{"compound": "Al1 Mn1 Si1", "space_group": "#129", "method": "SevenNet-0 (machine-learned potential)", "energy of formation [eV/atom]": -0.38}
{"compound": "ordered Al0.25In0.25Ga0.5Sb", "space_group": "#156", "system": "2 + 2 superlattice", "method": "DFT-PBEsol", "density [g/cm³]": 5.273, "mean distance to the nearest neighbour [Å]": 2.677, "lattice constant a [Å]": 4.391, "lattice constant c [Å]": 28.98, "mean distance from In to its 4 nearest neighbours [Å]": 2.773, "mean distance from Al to its 4 nearest neighbours [Å]": 2.682}
{"compound": "Al1 Ti1", "space_group": "#164", "system": "2 + 2 superlattice", "method": "EAM (force field)", "remark": "doubtful: it relaxed to a cell whose proportions differ from the given one's by over 8%", "volume [Å³/atom]": 17.0}
{"compound": "C1 Hf1 N1 Ti1", "space_group": "#6", "system": "2 + 2 superlattice", "method": "DFT-PBE", "density [g/cm³]": 9.426, "mean distance to the nearest neighbour [Å]": 2.171, "lattice constant a [Å]": 5.465, "lattice constant b [Å]": 3.159, "lattice constant c [Å]": 10.46, "β of the conventional cell [°]": 99.95}
{"compound": "ZrAsBr", "system": "sheet, two layers, parallel, As over As", "method": "DFT (LDA)", "remark": "doubtful", "ionization energy [eV]": 4.83}
{"compound": "La1 Lu1 O8 Ta2", "space_group": "#2", "system": "2 + 2 superlattice", "method": "HSE06@PBE", "computed band gap [eV]": 5.96}
{"compound": "GaSb", "system": "sheet, two layers, parallel, Sb over Sb", "method": "rev-vdW-DF2", "density of states within about 0.2 eV of the Fermi level [states/eV per atom]": 0.422, "binding energy of the two layers [J/m²]": 0.394}
{"compound": "Co1 Ni1 S1 Se1", "space_group": "#156", "system": "3 + 3 superlattice", "method": "DFT-PBE", "density of states within about 0.4 eV of the Fermi level [states/eV per atom]": 0.863, "spin polarisation near the Fermi level [%]": -3.19, "largest spin moment on one atom [μB]": 0.507}
{"compound": "Ba1 P2", "space_group": "#191", "method": "SCAN", "density of states within about 0.4 eV of the Fermi level [states/eV per atom]": 0.417}
{"compound": "ordered Hf0.25Zr0.25Ti0.5Si0.5Ge0.5", "space_group": "#6", "system": "2 + 2 superlattice", "method": "PET-OMAD-S (machine-learned potential)", "energy of formation [eV/atom]": -0.82}
{"compound": "Ge1 Se1", "system": "two-dimensional (2D) nanosheet, two layers, parallel, Ge over Ge", "method": "DFT-r2SCAN", "remark": "doubtful", "ionization energy [eV]": 5.83}
{"compound": "Ge2 In3 Mg3", "space_group": "#6", "method": "r2SCAN+D3(BJ)", "remark": "doubtful: it includes the strain energy of another functional's geometry", "energy of formation [eV/atom]": -0.06}
{"compound": "Mg1 O1 S1", "space_group": "#160", "method": "MACE-MPA-0 (machine-learned potential)", "volume [Å³/atom]": 14.4}
{"compound": "Te2 W1", "system": "two-dimensional (2D) nanosheet, two layers, turned 180°, Te over a hollow", "method": "rev-vdW-DF2", "electron affinity [eV]": 3.81}
{"compound": "BaAgBi", "space_group": "P63/mmc", "method": "PET-MAD-S 1.6 (machine-learned potential)", "volume [Å³/atom]": 33.4, "experiment": "volume = 32.17 Å³/atom (293 K, diffraction)"}
{"compound": "ordered In0.75Ga0.25Te0.25Se0.25S0.5", "space_group": "#156", "system": "2 + 2 superlattice", "method": "r2SCAN+D3(BJ)", "energy of formation [eV/atom]": -0.62}
{"compound": "Co2Ni2GeSi3", "space_group": "Pm", "method": "DFT-r2SCAN", "computed band gap [eV]": 0.00}
{"compound": "Bi1 F2 La1 Te2", "space_group": "#156", "system": "2 + 2 superlattice", "method": "HSE06@PBE", "computed band gap [eV]": 1.23}
{"compound": "Pr1 Sb1 Te1", "space_group": "#129", "method": "HSE03", "net moment [μB/atom]": 0.66}
{"compound": "RbKNb2O6", "space_group": "Pma2", "system": "2 + 2 superlattice", "method": "MACE-MPA-0 (machine-learned potential)", "shear modulus (Hill average) [GPa]": 22.05, "Young's modulus (Hill average) [GPa]": 56.28}
{"compound": "GaBIn2P4", "space_group": "P-4m2", "system": "3 + 3 superlattice", "method": "PET-MAD-S 1.6 (machine-learned potential)", "volume [Å³/atom]": 20.3}
{"compound": "Ge1 La1 Pt2 Si1", "space_group": "#129", "method": "MS2", "remark": "doubtful: it includes the strain energy of another functional's geometry", "energy of formation [eV/atom]": -1.00}
{"compound": "ordered InAs0.25P0.25Sb0.5", "space_group": "#111", "system": "1 + 1 superlattice", "method": "DFT-PBE", "energy of formation [eV/atom]": -0.14}
{"compound": "Co1 Ge4 Ni1", "space_group": "#123", "method": "AM05", "density of states within about 0.4 eV of the Fermi level [states/eV per atom]": 0.400}